Within phonons at Γ and the response to a field (r2SCAN), ScGaO3 [P63cm, hexagonal] is found to have an ε_static as supplied to AMSET of 14.8 and an effective POP energy of 78 meV.
Within r²SCAN, BaZnPF [P4/nmm, tetragonal] is found to have a largest principal value of the r2SCAN BTE lattice thermal conductivity tensor at room temperature of 5.31 W/m·K and an increase in κL from natural abundance to isotopically pure at room temperature in r2SCAN of 1.16 %.
Th7Ir3 [P63mc, hexagonal] was studied in r²SCAN, where its net magnetic moment μ equals 0.0 μB/atom.
The (221) surface of K3VO4 [P213] was studied in r²SCAN (remark: perhaps lowered by a distortion), where its surface formation energy equals 0.4 J/m².
Within GGA-PBEsol, Rb3Ta(O2)4 [I-42m, tetragonal] is found to have a calculated smallest direct gap of 3.44 eV.
The (1 0 0) facet of Li2SnSeS2 [Cmc21, orthorhombic] was studied in r2SCAN+rVV10, where its IP equals 6.2 eV.
Y3MnO7 [C2221, orthorhombic] was studied in r²SCAN, where its min. optical phonon freq. (Γ point) equals 89 cm-1.
Within r2SCAN+U, MgV3O9 [C2/c, monoclinic] is found to have a maximum local magnetic moment of 0.33 μB, a magnetic polarization J of 0.06 T and an energy by which FM order is favored over the best competing order of 2 meV per magnetic atom.
Within r2SCAN+D4, from the Fermi surface, LaZrRh [P4/nmm, tetragonal] is found to have a mean plasma frequency of 4.39 eV.
Within an optimally tuned hybrid (PBE-based, with a spin-orbit correction), otavite (CdCO3) [R-3c] is found to have a min. direct gap minus Eg (optimally tuned hybrid DFT) of 0.82 eV.
CaTi2S4 [P-1, triclinic] was studied in r²SCAN, where its net magnetic moment μ equals 0.0 μB/atom.
γ-Ni2SiO4 (temperature: 300) was studied in Boltzmann equation in PBEsol, where its average phonon linewidth-to-frequency ratio at room temperature from the Boltzmann transport equation with PBEsol equals 1.30 % and its coherence fraction κC/κL at room temperature (PBEsol, BTE) equals 2.28 %.
The (1 1 0) facet of Cs2HgAsBr6 [Fm-3m, cubic] was studied in r2SCAN+rVV10, where its surface formation energy equals 0.2 J/m².
The (11-24) facet of KCaBiCl6 [P-31c, trigonal] was studied in r²SCAN, where its surface formation energy equals 0.2 J/m².
BiAsO4 [P21/c, monoclinic] was studied in G0W0 with spin-orbit coupling, where its calculated energy gap equals 4.9 eV.
Within r²SCAN, MgSc2S3 [P-3m1, trigonal] is found to have a spectral width of the transparent region above the lowest plasmon frequency of 0.00 eV, a width of the photon-energy range with indefinite permittivity of 0.96 eV, a chroma of 32, a lightness in CIE L*a*b* colour space of 72.6, an a* of -6 and a color coordinate b* of 32.
Sr2OsTaO6 [C2/m] was studied in Meep, on r2SCAN, where its extinction ratio of the wire-grid polariser at a wavelength of 365 nm equals 8.1 dB and its WGP transmission T (λ = 365 nm) equals 60 %.
Within derived from AMSET without the carriers' screening of phonons (r2SCAN's bands fitted to HSE06's, with spin-orbit coupling), and from the phonons' Boltzmann equation (r2SCAN+rVV10), ottemannite Sn2S3 is found to have a ZT_max (n-type, T = 600 K, κph scaled from 300 K) of 0.695.
The (10-14) facet of HoAu3Ga7 [R-3c, rhombohedral] was studied in r2SCAN+rVV10, where its vacuum work function equals 4.5 eV.
The (1 0 0) facet of ordered Hf0.875Zr0.125O2 [I-4m2, tetragonal] was studied in r2SCAN+rVV10, where its surface formation energy equals 1.8 J/m².
Within HSE06, on the structure from r2SCAN, of the electrons alone, at long wavelengths, Ga2GeO4 [Ama2, orthorhombic] is found to have an optical birefringence from the HSE06 hybrid functional of 0.097 and a refractive index n (HSE06) of 1.841.
Within r2SCAN, from the optical spectrum, RhPd2Be3 [P4/mmm, tetragonal] is found to have a Drude plasma frequency of 5.94 eV.
Within r²SCAN, the (1 3 0) facet of Ba7Al4Ge9 [Fmm2, orthorhombic] is found to have a surface formation energy of 0.7 J/m².
Within AMSET in r2SCAN with spin-orbit coupling, ordered CdSe0.875S0.125 [F-43m, cubic] (temperature: 300, carriers: electrons, doping: 19) is found to have a μe (AMSET, 300 K) of 472 cm2/V·s, an AMSET thermopower at n = 10¹⁹ cm⁻³ and T = 300 K of -78 μV/K and a (S²σ)_max (n-type, T = 300 K, AMSET) of 5.1 μW/(cm K²).
Within r²SCAN, the (1 1 0) facet of LiTa3O8 [C2/c, monoclinic] is found to have an IP of 8.9 eV.
Within r²SCAN, the (3 0 1) facet of Zr4NiCu [I422, tetragonal] (no spin) is found to have a vacuum work function of 3.6 eV.
Within r2SCANh, CuInTeS [Cc, monoclinic] is found to have a calculated energy gap of 1.1 eV.
Within r2SCAN+rVV10, Sc2S3 [Fddd, orthorhombic] is found to have a calculated smallest direct gap of 1.33 eV. Measurements on it find a band gap of 2.53 eV (powder, diffuse reflection spectroscopy).
Within r²SCAN, Tl2TiO3 [Pnma, orthorhombic] is found to have a lattice thermal conductivity κa at room temperature from r2SCAN BTE calculations of 0.82 W/m·K, a b-axis lattice thermal conductivity at room temperature from the Boltzmann transport equation with r2SCAN of 1.49 W/m·K, a lattice thermal conductivity κL in the c direction at room temperature from the phonon BTE with the r2SCAN functional of 0.82 W/m·K, a phonon mean free path at 50% cumulative lattice thermal conductivity at room temperature (BTE, r2SCAN) of 5.0 nm, a Tr(κL)/3 of the isotopically pure material at room temperature (BTE, r2SCAN functional) of 1.05 W/m·K and a 4ph scattering rate Γ_4ph normalised by the total rate for heat-carrying modes at room temperature (BTE with r2SCAN force constants) of 18.0 %.
Within r²SCAN, the (0 1 0) facet of Na3BP2 [P21/c, monoclinic] is found to have a surface formation energy of 0.4 J/m².
LiZr2Rh3 [P-3m1, trigonal] was studied in r²SCAN, where its bulk modulus B0 equals 160 GPa.
Within GGA-PBEsol, the (1 0 3) facet of Sc3SeS2 [Immm, orthorhombic] is found to have a surface formation energy of 0.6 J/m².